Within r²SCAN, AuLaS₂ in R3̄m is found to have a volume of 31.2 Å³ per atom. Within r2SCAN+rVV10, RuTcCl6 in P-31m is found to have a volume of 23.2 Å³ per atom. Within r2SCAN+U, MoCoCl₆ in C2 is found to have a volume of 25.5 Å³ per atom. TlPtCa₂ in Fm3̄m was studied in r²SCAN, where its volume equals 24.1 Å³ per atom. MgNi11 in Immm was studied in r²SCAN, where its volume equals 10.9 Å³ per atom. Within r2SCAN+rVV10, MgRb₂Sb₄O₁₂ in C2/m is found to have a volume of 16.6 Å³ per atom. Within PBE, CrPdLiF₆ in P3̄1c is found to have a volume of 12.0 Å³ per atom. Within r²SCAN, V₂TiO₄ in Cmmm is found to have a volume of 10.7 Å³ per atom. Within r²SCAN, FeSrO₃ in R3̄m is found to have a volume of 11.5 Å³ per atom. Na2PdTe in Cmcm was studied in r²SCAN, where its volume equals 24.3 Å³ per atom. Pb2FeTaO6 in R3m was studied in r2SCAN+U, where its volume equals 13.0 Å³ per atom. Within r²SCAN, Os in P6/mmm (no spin) is found to have a volume of 15.5 Å³ per atom. Experiment gives Os (P63/mmc) a volume of 13.99 Å³/atom (diffraction).